Calculated properties

Be and Sn co-doped wurtzite GaN (8.33% and 8.33% of cation sites, respectively), 0 GPa, Ga$_{40}$Be$_{4}$Sn$_{4}$N$_{48}$ quasirandom supercell, single configuration | DFT-HSE06 (remark: not checked against measurements) | lattice constant a 3.184 Å | lattice constant c 5.168 Å
Ca/Ti co-doped zinc-blende AlN (16.7% Ca and 16.7% Ti, as fractions of cation sites), 0 GPa, Al$_{32}$Ca$_{8}$Ti$_{8}$N$_{48}$ quasirandom supercell, single configuration | DFT-PBEsol (remark: not checked against measurements) | lattice constant a 4.543 Å
Cu3Au-type Pt$_{3}$Zn | RPBE | lattice constant a 3.955 Å [expt.: a = 3.893 Å (L1_2, below about 800 C)]
Zn and Si co-doped wurtzite AlN (12.5% and 12.5% of cation sites, respectively), 0 GPa, Al$_{36}$Zn$_{6}$Si$_{6}$N$_{48}$ quasirandom supercell, single configuration | r²SCAN+rVV10 (remark: not checked against measurements) | lattice constant a 3.100 Å | lattice constant c 4.994 Å
Mg and Mo co-doped wurtzite AlN (12.5% and 4.17% of cation sites, respectively), 0 GPa, Al$_{40}$Mg$_{6}$Mo$_{2}$N$_{48}$ quasirandom supercell, single configuration | DFT-HSE06 (remark: not checked against measurements) | lattice constant a 3.157 Å | lattice constant c 4.991 Å
Zn and Ti co-doped wurtzite GaN (8.33% and 8.33% of cation sites, respectively), (0001) growth plane, 0% biaxial strain, disorder represented by a single quasi-random Ga$_{40}$Zn$_{4}$Ti$_{4}$N$_{48}$ supercell | DFT-PBEsol (remark: not checked against measurements) | lattice constant a 3.199 Å | lattice constant c 5.183 Å
polar orthorhombic HfO$_{2}$ (space group 29) with a cation-site Te fraction of 3.12%, 0 GPa, Hf$_{31}$TeO$_{64}$ quasirandom supercell, single configuration | DFT-r2SCAN (remark: not checked against measurements) | lattice constant a 5.259 Å | lattice constant b 5.039 Å | lattice constant c 5.065 Å
Zr$_{5}$Ni$_{4}$Al (No. 83) | DFT-r2SCAN | lattice constant a 7.165 Å | lattice constant c 3.312 Å
rutile-type TiO$_{2}$ with 2 Al and 1 Mo substituted on the Ti sublattice per 8-formula-unit cell, zero-stress geometry, most favorable configuration found, SG Imm2, directions from the ideal rutile cell, a ≤ b | DFT (LDA) (remark: not checked against measurements) | lattice constant a 4.523 Å | lattice constant b 4.523 Å | lattice constant c 2.907 Å | volume per formula unit 29.74 Å³ | largest deviation of a cell angle from 90° 1.1 degrees
rutile-type TiO$_{2}$ with 1 N and 1 F substituted on the O sublattice per 16-formula-unit cell, lowest arrangement found, stress-free, space group Fmm2, the ideal rutile cell's axes a ≤ b | DFT (LDA) (remark: not checked against measurements) | lattice constant a 4.560 Å | lattice constant b 4.560 Å | lattice constant c 2.926 Å | volume per formula unit 30.42 Å³ | largest deviation of a cell angle from 90° 0.4 degrees
trinickel silicide (No. 221) | DFT-PBEsol | lattice constant a 3.461 Å [expt.: a = 3.5 Å (L1_2)]
Hf$_{3}$Ni$_{4}$Ge$_{4}$ (No. 71), axes labelled in order of increasing length, a to c | DFT-r2SCAN | lattice constant a 3.889 Å | lattice constant b 6.472 Å | lattice constant c 12.829 Å
Re$_{3}$Ge$_{7}$ (No. 63), axes labelled in order of increasing length, a to c | DFT-r2SCAN | lattice constant a 3.251 Å | lattice constant b 9.022 Å | lattice constant c 22.002 Å [expt.: a = 3.226, b = 9.044, c = 21.96 Å (orthorhombic Re3Ge7 type, 300 K, powder XRD refinement, on the paper's own axes)]
Pca2₁ ZrO$_{2}$ with 6.25% Gd on cation sites, compensated by vacancies on 1.56% of O sites, (001) growth plane, +1% biaxial strain, disorder represented by a single quasi-random Zr$_{30}$Gd$_{2}$O$_{63}$ supercell | DFT-r2SCAN (remark: not checked against measurements) | lattice constant a 5.345 Å | lattice constant b 5.150 Å | lattice constant c 5.108 Å
Pca2₁ ZrO$_{2}$ with 3.12% Mg on cation sites, compensated by vacancies on 1.56% of O sites, (111) growth plane, +2% biaxial strain, disorder represented by a single quasi-random Zr$_{31}$MgO$_{63}$ supercell | DFT-r2SCAN (remark: not checked against measurements) | lattice constant a 5.331 Å | lattice constant b 5.113 Å | lattice constant c 5.134 Å
B2 YAu | DFT-PBEsol | lattice constant a 3.550 Å [expt.: a = 3.559 Å (CsCl type, 298 K)]
rutile TiO$_{2}$/SiO$_{2}$ (001) superlattice, 2 + 1 cation planes per period, relaxed to zero stress, P21/c, axes of the ideal rutile cell chosen so that a ≤ b | r²SCAN+rVV10 (remark: not checked against measurements) | lattice constant a 4.444 Å | lattice constant b 4.444 Å | lattice constant c 2.868 Å | volume per formula unit 28.32 Å³ | largest deviation of a cell angle from 90° 0.1 degrees
Pca2₁ HfO$_{2}$ with 6.25% Y on cation sites, compensated by vacancies on 1.56% of O sites, (001) growth plane, -3% biaxial strain, disorder represented by a single quasi-random Hf$_{30}$Y$_{2}$O$_{63}$ supercell | DFT (LDA) (remark: not checked against measurements) | lattice constant a 5.038 Å | lattice constant b 4.843 Å | lattice constant c 5.139 Å
AlN:Zn,Zr (25 and 25 cat%, respectively), layered hexagonal structure with the layers fixed flat, 0 GPa, Al$_{24}$Zn$_{12}$Zr$_{12}$N$_{48}$ quasirandom supercell, single configuration | r²SCAN+rVV10 (remark: not checked against measurements) | lattice constant a 3.452 Å | lattice constant c 4.424 Å
Ba-substituted perovskite SrTiO$_{3}$ (4 Ba on Sr sites per 8 formula units), one quasi-random cell, (001) film clamped to the lattice of SrVO3, space group P42mc, pseudocubic axes a ≤ b | DFT-PBEsol (remark: not checked against measurements; for one orientation of the dopants) | lattice constant a 3.811 Å | lattice constant b 3.811 Å | lattice constant c 4.204 Å | volume per formula unit 61.04 Å³ | mean bond angle at the anions that join octahedra 167.6 degrees
Sr and Hf co-doped wurtzite GaN (4.17% and 4.17% of cation sites, respectively), 0 GPa, Ga$_{44}$Sr$_{2}$Hf$_{2}$N$_{48}$ quasirandom supercell, single configuration | DFT-PBEsol (remark: not checked against measurements) | lattice constant a 3.231 Å | lattice constant c 5.226 Å
polar orthorhombic (Pca21) Hf0.5Zr0.5O2 with Sc on 3.12% of the cation sites and Ta on 3.12% of the cation sites, stress-free, one quasi-random Hf15Zr15ScTaO64 cell | DFT-PBEsol (remark: not checked against measurements) | lattice constant a 5.237 Å | lattice constant b 5.028 Å | lattice constant c 5.051 Å
NaCl-type ZnO with Ca substituting 25% of the cations, 0 GPa, Zn$_{36}$Ca$_{12}$O$_{48}$ quasirandom supercell, single configuration | DFT (LDA) (remark: not checked against measurements) | lattice constant a 4.341 Å
polar orthorhombic (Pca21) Hf0.5Zr0.5O2 with Sr on 3.12% of the cation sites and compensating vacancies on 1.56% of the O sites, (111) film at -2% biaxial strain, one quasi-random Zr16Hf15SrO63 cell | DFT-r2SCAN (remark: not checked against measurements) | lattice constant a 5.230 Å | lattice constant b 5.024 Å | lattice constant c 5.070 Å
Pca2₁ ZrO$_{2}$ with 3.12% Ca on cation sites, compensated by vacancies on 1.56% of O sites, (001) growth plane, +2% biaxial strain, disorder represented by a single quasi-random Zr$_{31}$CaO$_{63}$ supercell | r²SCAN+rVV10 (remark: not checked against measurements) | lattice constant a 5.378 Å | lattice constant b 5.166 Å | lattice constant c 5.043 Å
rutile TiO$_{2}$ with 2 Ti replaced by Al and 1 oxygen vacancy in a supercell of 16 formula units, epitaxial (110) film at 50% of the coherent strain on RuO$_{2}$, lowest in energy of the configurations tested, space group Cm, referred to ideal rutile axes, a ≤ b | DFT-PBEsol (remark: not checked against measurements; the rutile cell can't hold a distortion that may lower it; for one orientation of the dopants) | lattice constant a 4.532 Å | lattice constant b 4.532 Å | lattice constant c 3.013 Å | volume per formula unit 30.94 Å³ | largest deviation of a cell angle from 90° 1.3 degrees
wurtzite AlN with Ca on 8.33% of the cation sites and Si on 8.33% of the cation sites, (0001) film at +2% biaxial strain, one quasi-random Al40Ca4Si4N48 cell | DFT-PBEsol (remark: not checked against measurements) | lattice constant a 3.212 Å | lattice constant c 4.965 Å
polar orthorhombic ZrO$_{2}$ (space group 29) with a cation-site Sn fraction of 12.5%, 0 GPa, Zr$_{28}$Sn$_{4}$O$_{64}$ quasirandom supercell, single configuration | r²SCAN+rVV10 (remark: not checked against measurements) | lattice constant a 5.285 Å | lattice constant b 5.051 Å | lattice constant c 5.086 Å
perovskite compound LaScO$_{3}$, (001) epilayer with -3% biaxial strain, sp. gr. P21/m, pseudocubic a ≤ b | DFT-PBEsol (remark: not checked against measurements) | lattice constant a 3.906 Å | lattice constant b 3.906 Å | lattice constant c 4.139 Å | volume per formula unit 63.15 Å³ | mean bond angle at the anions that join octahedra 148.0 degrees | largest deviation of a cell angle from 90° 1.0 degrees
Ca$_{3}$Pd (No. 62), c < a < b setting | DFT-r2SCAN | lattice constant a 7.714 Å | lattice constant b 9.783 Å | lattice constant c 6.672 Å [expt.: a = 7.699, b = 9.937, c = 6.691 Å (cell quoted from ICSD 619504, on the paper's own axes)]
scandium-doped wurtzite GaN (33.3% of cation sites) with dopants only in alternate basal planes, fully relaxed Ga$_{32}$Sc$_{16}$N$_{48}$ supercell | DFT-r2SCAN | lattice constant a 3.300 Å | lattice constant c 5.244 Å
Pca2₁ Hf$_{0.5}$Zr$_{0.5}$O$_{2}$ with 6.25% La on cation sites, compensated by vacancies on 1.56% of O sites, (001) growth plane, +3% biaxial strain, disorder represented by a single quasi-random Hf$_{15}$Zr$_{15}$La$_{2}$O$_{63}$ supercell | DFT (LDA) (remark: not checked against measurements) | lattice constant a 5.382 Å | lattice constant b 5.173 Å | lattice constant c 4.963 Å